First-principles data

Formula & Symmetry & Case & Theory & Elastic Debye temperature [K] & lab value \\
\hline
tetragonal Ga2AlAs2Sb & I-4m2, #119 & - & DFT (PBEsol) & 310.9 & - \\
wurtzite InN & P63mc & +4.5% biaxial strain in the (0001) plane & DFT (PBEsol) & 369.3 & unstrained InN (wurtzite, P63mc): Debye temperature 660 K (calorimetric, calorimetry) \\
tetragonal SnSi5 & I-4m2, #119 & - & DFT-LDA & 469.0 & - \\
tetragonal AlBAs2 & P-4m2, #115 & - & DFT (PBE) & 476.0 & - \\
tetragonal BAlP2 & P-4m2, #115 & - & DFT (PBEsol) & 701.8 & - \\
tetragonal Cu2MoRu & P4/mmm, #123 & - & r2SCAN meta-GGA & 378.9 & - \\
trigonal InAlP2 & P3m1, #156 & - & DFT (PBEsol) & 369.7 & - \\
SrCd2As2 & C2/m & - & PET-OMAD-S (machine-learned potential) & 244.1 & - \\
tetragonal MoP & I4_1md, #109 & - & DFT (PBEsol) & 553.4 & MoP (hexagonal WC-type, P-6m2): Debye temperature 573 K (single crystal, calorimetric, specific heat) \\
γ-TiCu & - & - & DFT (PBEsol) & 442.6 & Cu0.5Ti0.5 (alloy, amorphous): Debye temperature 326 K (calorimetric, melt-spun ribbon, from low-temperature T^3 term, pulse calorimetry) \\
Tc & Fm-3m & - & DFT (PBE) & 473.5 & Tc (A3, P63/mmc): Debye temperature 411 K \\
InGaAlAs3 & Imm2 & - & PET-OMAD-S (machine-learned potential) & 283.6 & - \\
tetragonal HfSnC2 & P-4m2, #115 & - & DFT (PBEsol) & 320.3 & - \\
CsCl-type CaCd & - & - & DFT (PBE) & 222.5 & - \\
tetragonal Ti2RuAl & P4/mmm, #123 & at the lattice parameters of Ti2RuCu & r2SCAN meta-GGA & 475.3 & - \\
tetragonal Pt2CuAg & P4/mmm, #123 & - & DFT (PBEsol) & 250.8 & - \\